With LDA, we obtain for ordered In₀.₅Ga₀.₅N [R-3m, no. 166] a calculated smallest direct gap of 0.261 eV. Experimentally, In0.5Ga0.5N (alloy, wurtzite, P63mc) has a band gap of 1.75 eV (film, 295 K, optical absorption).

With HSE06@PBE, we obtain for the (100) AlGa₂P₂As surface [I-4m2, no. 119] (7.8 Å thin film) a calculated smallest direct gap of 2.384 eV.

With revPBE+D3(BJ), we obtain for the (11-20) AlGaPSb surface [R3m, no. 160] (8.2 Å thin film) a calculated smallest direct gap of 1.272 eV.

With GGA-PBEsol, we obtain for the (110) ordered Ga₀.₅Al₀.₅N surface [P4/mmm, no. 123] (16.6 Å thin film) a calculated smallest direct gap of 1.486 eV.

With LDA, we obtain for bismuth oxyselenide [I4/mmm, no. 139] a calculated smallest direct gap of 1.220 eV.

Calculations on the (110) surface of diamond-cubic Ge [Fd-3m] (18.3 Å film, hydrogen-capped) with SCAN yield a calculated smallest direct gap of 0.482 eV.

Calculations on a sheet of PtS2 [P-3m1] (1 layer) with LDA+SOC yield a calculated smallest direct gap of 1.757 eV.

Calculations on the (100) Al₄GaP₃As₂ surface [Imm2, no. 44] (7.9 Å thin film) with PBE0@PBE yield a calculated smallest direct gap of 2.687 eV.

With PBE0@PBE, we obtain for a 2D form of orthorhombic antimony(III) selenide [Pnma, no. 62] (number of layers: 2) a calculated smallest direct gap of 1.975 eV. In the lab, bulk Sb2Se3 (orthorhombic, Pnma) shows a smallest direct gap of 1.17 eV (298 K).

With HSE06@PBE, we obtain for the (11-20) Al₂CS surface [P3m1, no. 156] (3.5 Å thin film) a calculated smallest direct gap of 3.064 eV.

With GGA-PBE, we obtain for the (11-20) ordered Mg₀.₂₅Zn₀.₇₅O surface [P3m1, no. 156] (6.6 Å thin film) a calculated smallest direct gap of 1.776 eV. When Mg0.25Zn0.75O (alloy, wurtzite, P63mc) is measured, the band gap is 3.8 eV (film, 300 K, optical absorption).

Calculations on the (100) Zn₆SeTe₅ surface [C2, no. 5] (6.4 Å thin film) with PW91 yield a calculated smallest direct gap of 1.707 eV.

With HSEsol, we obtain for a 2D form of zinc thiogallate [R-3m, no. 166] (number of layers: 2) a calculated smallest direct gap of 2.279 eV.

Calculations on a 2D form of BiPTa₂O₄S₄ [Cm, no. 8] (number of layers: 2) with PBE+D3(BJ) yield a calculated smallest direct gap of 2.043 eV.

With GGA-PBE, we obtain for the (001) surface of LiScTe4 [P21/c] (10.4 Å film) a calculated smallest direct gap of 0.590 eV.

With HSE06@PBE, we obtain for a 2D form of 2H-tungsten telluride (number of layers: 3) a calculated smallest direct gap of 1.385 eV.

Calculations on the (001) ordered Si₀.₅Ge₀.₅ surface [C2/c, no. 15] (H-passivated thin film, t = 7.2 Å) with r2SCAN+rVV10 yield a calculated smallest direct gap of 1.308 eV.

Calculations on the (010) Ge₅SSe₂Te₂ surface [Cm, no. 8] (4.0 Å thin film) with GGA-PBEsol yield a calculated smallest direct gap of 1.047 eV.

Calculations on alpha-quartz germanium oxide with GGA-PBE yield a calculated smallest direct gap of 3.738 eV. Experimentally, it has a band gap of 6.6 eV (hexagonal, quartz type).

With GGA-PBE, we obtain for the (100) TiZrSr₂O₆ surface [I4/m, no. 87] (11.2 Å thin film) a calculated smallest direct gap of 3.033 eV.

With r²SCAN, we obtain for the (100) PbSbS₂Br surface [C2/m, no. 12] (6.8 Å thin film) a calculated smallest direct gap of 0.799 eV.

Calculations on the (100) surface of In2GaP2As [Imm2] (6.2 Å film) with HSE06@PBE yield a calculated smallest direct gap of 1.629 eV.

With HSE06, we obtain for the (100) thorium oxysulfide surface [P4/nmm, no. 129] (7.9 Å thin film) a calculated smallest direct gap of 3.224 eV. Experiment gives ThOS (P4/nmm) an optical gap of 2.22 eV (at an unstated temperature, by optical absorption, on a single crystal).

With HSE06@PBE, we obtain for ordered In₀.₅Ga₀.₅Se [P6₃mc, no. 186] a calculated smallest direct gap of 1.064 eV.